- CeCmO4 (space group #123): r²SCAN volume 13 Å³ per atom
- Lu2HfO5 (space group Cmcm): PBE0 electronic permittivity 3.41, lowest optical vibration at Γ 77 cm⁻¹, highest vibration at Γ, with the longitudinal shift 781 cm⁻¹
- CaLaAgSeS2(101) (space group #62): r²SCAN surface energy 0.6 J/m²
- CaYIr4 (space group #186): r²SCAN volume 18 Å³ per atom
- titanium nitride bromide (TiNBr) (space group #129): r²SCAN+rVV10 density 3.77 g/cm³, energy above competing phases 57 meV/atom, cohesive energy 5.31 eV/atom
- Si2CS2 (space group #119): HSE06+D3 magnetic moment 0.0 μB per atom
- disodium ditungstate (Na2W2O7) (space group #4): r²SCAN volume 12 Å³ per atom; vs expt.: Na2W2O7 (Cmce): volume 14.36 Å³/atom (diffraction)
- Lu6SeS4 (space group C2/m): r²SCAN computed band gap 0.0 eV
- NdNiGe2 (space group Cmcm): r²SCAN bulk modulus 106 GPa
- NaAgTiSe3 (space group #162): r²SCAN+rVV10 shear modulus 15 GPa, Young's modulus 41 GPa
- MnCrVO6 (space group P21): r²SCAN+U magnetic moment 0.0 μB per atom
- NaBeB4 (space group #63): rev-vdW-DF2 formation energy 0.1 eV per atom
- 2H-tantalum(IV) telluride: r²SCAN+D4 magnetic moment 0.0 μB per atom
- Mo3O6F2 (space group #10), wavelength: 555, thickness: 200: r²SCAN contrast of the reflectance between polarisations at 555 nm 15 points
- ZnGeN2 (space group P-4m2): HSEsol volume 11 Å³ per atom; vs expt.: ZnGeN2 (Pna21): volume 11.40 Å³/atom (diffraction)
- MnPdO4 (space group #13): r²SCAN+U shear modulus 117 GPa, Young's modulus 299 GPa